formula  symmetry  system  lab value  theory  remark  result
gallium orthoniobate  No. 82  -  -  optB88-vdW  doubtful: it includes the strain energy of another functional's geometry  energy relative to the C2/m structure 162.4 meV/atom
AlGa$_{2}$BSb$_{4}$  No. 156  -  -  PET-OMat-S (machine-learned potential)  -  elastic constant C44 26.53 GPa; Poisson's ratio (Hill average) 0.257; Vickers hardness (empirical estimate) 4.538 GPa; longitudinal speed of sound in a polycrystal 4.249 km/s; transverse speed of sound in a polycrystal 2.430 km/s; elastic Debye temperature 267.6 K
copper scandium oxide  No. 33  -  -  PBEsol  -  lowest optical phonon at the zone centre (negative if imaginary) 66.94 cm⁻¹
Y$_{3}$MgC  No. 221  +2% strain applied along the [110] axis  -  PBEsol  -  lowest optical phonon at the zone centre (negative if imaginary) 93.40 cm⁻¹
indium monophosphide  -  -2.25% isotropic strain within the (110) plane  unstrained InP (F-43m): volume 25.41 Å³/atom (diffraction)  PET-MAD-S 1.6 (machine-learned potential)  -  volume 25.0 Å³ per atom
ZnRh$_{2}$Sr  No. 166  -  -  WC  -  density of states within about 0.2 eV of the Fermi level 0.792 states/eV per atom; mean Fermi velocity 2.138 10⁵ m/s
ZnMgCd$_{4}$Se$_{5}$Te  No. 8  (001)-plane biaxial strain: -3%, cell clamped out of plane  -  r2SCAN  without LO-TO splitting  top optical phonon 325 cm⁻¹
strontium thioindate  No. 97  -  -  PBEsol  -  elastic constant C13 16.39 GPa; elastic constant C33 108.7 GPa; elastic constant C44 15.67 GPa; Poisson's ratio (Hill average) 0.265; longitudinal speed of sound in a polycrystal 3.805 km/s; transverse speed of sound in a polycrystal 2.153 km/s
CdIr$_{2}$Ba  No. 166  -  -  HSE06  -  density of states within about 0.2 eV of the Fermi level 0.317 states/eV per atom; shear modulus (Hill average) 30.17 GPa; Young's modulus (Hill average) 81.06 GPa; elastic constant C11 223.1 GPa; elastic constant C12 107.8 GPa; elastic constant C13 16.71 GPa
YMg$_{2}$Sr  No. 123  -  -  vdW-DF3-opt2  without LO-TO splitting  top optical phonon 199 cm⁻¹
Pb$_{2}$GeSe$_{2}$Te  No. 156  at the lattice parameters of Pb$_{2}$SnSe$_{2}$Te  -  LDA  -  lowest optical phonon at the zone centre (negative if imaginary) 41.64 cm⁻¹
Ta2SiP  P4mm  -  -  r²SCAN+D3(BJ)-ATM  -  volume 15.4 Å³ per atom
ordered Sn$_{0.25}$Ge$_{0.75}$Te  No. 156  -  -  rVV10  without LO-TO splitting  top optical phonon 181 cm⁻¹
SnNiPd  No. 129  -  -  PBEsol  -  energy of formation -0.35 eV per atom
VN$_{2}$S$_{6}$  No. 146  -  -  rVV10  -  density of states within about 0.2 eV of the Fermi level 0.438 states/eV per atom
PbSn4O9  C2  -  -  vdW-DF3-opt2  -  calculated band gap 2.38 eV
Ru$_{5}$MoSi$_{4}$  No. 123  -  -  optB88-vdW  -  calculated band gap 0.00 eV
SnAuLa  No. 194  -  -  OFR2  -  energy of formation -0.91 eV per atom
Al$_{2}$NbCu  No. 123  -  -  PBEsol  -  bulk modulus 147 GPa
boron(III) chloride  No. 176  at a pressure of 1 GPa  -  PBEsol+D3  without LO-TO splitting  top optical phonon 936 cm⁻¹
ordered AlP$_{0.25}$As$_{0.5}$Sb$_{0.25}$  No. 111  -  -  SCAN+rVV10  -  mean electron mass 0.22 electron masses
MgZnS2  I-42d  -  -  WC  doubtful: it includes the strain energy of another functional's geometry  energy of formation -1.13 eV per atom
NiTa$_{2}$  No. 129  -  NiTa2 (I4/mcm): volume 15.69 Å³/atom (diffraction)  PBEsol  -  volume 15.3 Å³ per atom
K2NiF4-type calcium orthosilicate  -  +2.4% strain along [110], no Poisson relaxation  -  B3PW91  -  calculated band gap 6.43 eV
BaYAgS2Te  Cmcm  -  -  r2SCAN  -  volume 28.7 Å³ per atom
CuAu-type RhMn  -  -  -  LDA  -  net moment 1.95 μB per atom
zinc monoxide  No. 186  -0.5% isotropic strain within the (11$\bar{2}$0) plane  -  r2SCAN  -  lowest optical phonon at the zone centre (negative if imaginary) 30.11 cm⁻¹
Mg2S3O  P21  -  -  LMBJ  -  hole mass (harmonic mean over directions) 1.367 m_e
Pt$_{2}$FeMg  No. 123  +1% isotropic strain within the (001) plane  -  r2SCAN  -  net moment 0.96 μB per atom
PbNa$_{2}$S$_{2}$  No. 164  -  -  PBEsol  -  calculated band gap 1.48 eV
ordered AlSI$_{0.5}$Br$_{0.5}$  No. 8  -  -  PET-OMat-S+D3(BJ) (machine-learned potential)  -  energy of formation -1.15 eV per atom
TiPtAl2  P4/mmm  -  -  r2SCAN  -  density of states within about 0.2 eV of the Fermi level 0.336 states/eV per atom; mean Fermi velocity 4.197 10⁵ m/s; Drude plasma energy (along c) 4.312 eV; resistivity times mean free path, ρλ (mean over directions) 19.57 10⁻¹⁶ Ω m²; resistivity times mean free path, ρλ (in the basal plane) 20.79 10⁻¹⁶ Ω m²; resistivity times mean free path, ρλ (along c) 17.52 10⁻¹⁶ Ω m²